Task: estimate the DFT (r2SCAN) result for Zr5Al3 (space group I4/mcm).
Answer: formation energy -0.43 eV per atom
In the lab, it shows a formation enthalpy of -384 kJ/mol, or -0.4975 eV/atom (Knudsen effusion).

Task: estimate the DFT (r2SCAN) result for Sc3Pt2 (space group P-3m1, no. 164).
Answer: formation energy -1.16 eV per atom

Task: estimate the DFT (r2SCAN) result for Ce3GaN (space group Pm-3m, no. 221).
Answer: formation energy -0.95 eV per atom

Q: What does r2SCANh give for GaAl31C16Se8S8 (space group P1, no. 1)?
A: The formation energy is -0.65 eV per atom.

Q: What does DFT (r2SCAN) give for ErTi2Fe9 (space group R-3m, no. 166)?
A: The formation energy is -0.13 eV per atom.

Task: estimate the DFT (r2SCAN) result for YMgIn (space group P-62m, no. 189).
Answer: formation energy -0.53 eV per atom

Q: What does DFT (r2SCAN) give for GdB2O4(OH) (space group P21/c, no. 14)?
A: The formation energy is -2.64 eV per atom.

Task: estimate the r2SCAN+rVV10 result for SrFeTeO6 (space group C2, no. 5).
Answer: formation energy -1.85 eV per atom

Task: estimate the DFT (r2SCAN) result for ErWB4 (space group Pbam, no. 55).
Answer: formation energy -0.66 eV per atom

Q: What does DFT (r2SCAN) give for BaCO3 (space group R3m, no. 160)?
A: The formation energy is -2.43 eV per atom.
Experimentally, BaCO3 (witherite, Pnma) has a formation enthalpy of -2.5144 eV/atom.

Task: estimate the hybrid DFT (HSE06) result for Zn8NiSc15O32 (space group C2/m, no. 12).
Answer: formation energy -2.95 eV per atom

Task: estimate the DFT (r2SCAN) result for Sm3BiO6 (space group Ia-3).
Answer: formation energy -3.10 eV per atom

Q: What does DFT-PBEsol give for La3Ir2B2N3 (space group I4/mmm, no. 139)?
A: The formation energy is -1.21 eV per atom.

Q: What does HSE06+D3 give for Cs2CeO3 (space group Cmc21)?
A: The formation energy is -2.44 eV per atom.

Task: estimate the DFT (r2SCAN) result for Ni3ZnB2 (space group C2/m, no. 12).
Answer: formation energy -0.29 eV per atom

Task: estimate the DFT (r2SCAN) result for Ag24FeP23S24 (space group Cm, no. 8).
Answer: formation energy -0.15 eV per atom